ordered In₀.₅Al₀.₅N in P4̄m2; GW (G₀W₀@PBE); calculated Eg (direct): 2.024 eV; vs expt.: In0.5Al0.5N (alloy, wurtzite, P63mc): optical gap = 2.56 eV (film, sputtered on sapphire, degenerate n-type 10^20-10^21 cm-3, Burstein-Moss shifted)
Pt₇TiSi₅Ge₃ in Pm; LDA; volume per atom: 15.3 A^3/atom
InGa2ScN4 in P3m1, -0.5% uniaxial strain along [0001]; PBEsol; lowest zone-centre optic mode frequency (negative when imaginary): 76.41 cm-1
SnSSe, free-standing 2D crystal; revPBE; calculated band gap: 1.03 eV
Pt₃PdTi₄Si₄ in P4̄3m; PBEsol; polycrystalline shear modulus in the Voigt-Reuss-Hill approximation: 71.21 GPa; Young's modulus (Voigt–Reuss–Hill average): 188.1 GPa; stiffness matrix element C11: 237.8 GPa; stiffness matrix element C12: 143.4 GPa; stiffness matrix element C44: 93.81 GPa
Mg2ZnPAs in P3m1; PBE; E_form: -0.50 eV per atom
smithsonite (ZnCO₃), with the lattice vectors of NiCO₃; PBEsol; me*: 0.72 m_e
NaCl-type YAs; PBE; volume per atom: 24.7 A^3/atom; vs expt.: volume = 24.21 Å³/atom (diffraction)
Hf3ZrO8 in Amm2, +3% uniaxial strain along [001]; GW (G₀W₀@PBE); calculated band gap: 6.08 eV
SnTiPb₂O₆ in Pmm2, shear strain of +5.4% between the [010] and [001] directions; LDA+U; me*: 0.52 m_e
LiCs₂AsBr₆ in P4/mmm; PET-MAD-S 1.6 (machine-learned potential); stiffness matrix element C44: 10.36 GPa
diamond cubic Si in Fd-3m; rSCAN; ΔE with respect to the β-tin structure: -425.7 meV/atom
AlIn₃P₃Sb in Amm2; PBE; E_form: -0.01 eV per atom
Mo₂Zr₂C₃Si in P6₃mc, uniaxial strain ε = +1.5% along [11̄00]; PET-MAD-S 1.6 (machine-learned potential); volume per atom: 13.0 A^3/atom
orthorhombic ZnSiN₂; PBE+D3(BJ); directionally averaged hole effective mass (harmonic mean): 1.181 m_e
CuAu-ordered Ga₀.₅Al₀.₅As in P4̄m2, uniaxial strain ε = +2% along [001]; PET-OMat-S (machine-learned potential); elastic strain energy: 2.087 meV/atom; uniaxial stress (tension positive): 1.483 GPa
Ni3CoAl6 in P3m1, on the lattice of Ru3CoAl6; LDA; density of electronic states g(E) within roughly 0.2 eV on either side of the Fermi level: 0.416 states/eV per atom
ZrMoCS in P-6m2, +1% biaxial strain in the (0001) plane; PBEsol; density of electronic states g(E) within roughly 0.4 eV on either side of the Fermi level: 0.522 states/eV per atom; elastic strain energy: 2.488 meV/atom; ⟨σ∥⟩ (tension positive): 3.229 GPa
Zn₂CdMgO₄ in P3m1, P3m1 ordered phase, 10% dissimilar pairs; RPBE (remark: doubtful: it includes the strain energy of another functional's geometry); relative energy vs. the P3m1 ordering with 20% heteroatomic pairs: -0.079 meV/atom
AlGa₂As₃ in P3m1; PET-MAD-S 1.6 (machine-learned potential) (remark: without LO-TO splitting); highest-frequency Γ mode without LO–TO splitting: 367 cm-1
ordered Nb₀.₅Ta₀.₅Al₅ in R3̄; PET-OMAD-S (machine-learned potential); stiffness matrix element C44: 98.64 GPa; Hill-averaged Poisson ratio: 0.186; polycrystalline longitudinal elastic wave velocity vl: 6.691 km/s; speed of sound (shear waves, polycrystal): 4.154 km/s; Debye temperature from elastic constants: 542.1 K
inverse spinel SnCd₂O₄ in Imma; MACE-MPA-0 (machine-learned potential); bulk modulus K: 117 GPa
Be₂ZnN₂ in P3̄m1; LDA; calculated Eg (direct): 3.680 eV
SnTi₂Ba₃O₉ in P4/mmm, pressure: 4 GPa; PBE; volume per atom: 13.2 A^3/atom
PdPtSe₄ in P2₁/c, ε = +1.6% along [001], all other strain components zero; PBEsol (remark: doubtful: the gap is so narrow that the bands may be crossed or inverted); calculated band gap: 0.06 eV
NiAg₂GeO₄ in Pmm2, under biaxial strain of -1% in the (001) plane; vdW-DF2; magnetization M: 0.12 μB/atom
Ru₄LaP₁₂ in Im3̄, under biaxial strain of -1.5% in the (001) plane; optB88-vdW; volume per atom: 15.7 A^3/atom
LaSbO₃ in P2₁/m; LDA (remark: doubtful); directionally averaged hole effective mass (harmonic mean): 1.914 m_e
Mo6SnS8 in R-3; PET-MAD-S 1.6 (machine-learned potential); volume per atom: 18.9 A^3/atom; vs expt.: volume = 18.39 Å³/atom (diffraction)
LiSi in Fd3̄m; PBEsol (remark: doubtful); volume per atom: 14.7 A^3/atom; vs expt.: LiSi (I41/a): volume = 15.70 Å³/atom (293 K, diffraction)
SnHfPb₂O₆ in Pmm2, under biaxial strain of -1% in the (010) plane; PBE; volume per atom: 14.2 A^3/atom
Co₆LiP₄ in P6̄m2, (112̄0)-plane biaxial strain: -3%, cell clamped out of plane; PET-OMAD-S (machine-learned potential); elastic strain energy: 31.73 meV/atom; ⟨σ∥⟩ (tension positive): -16.89 GPa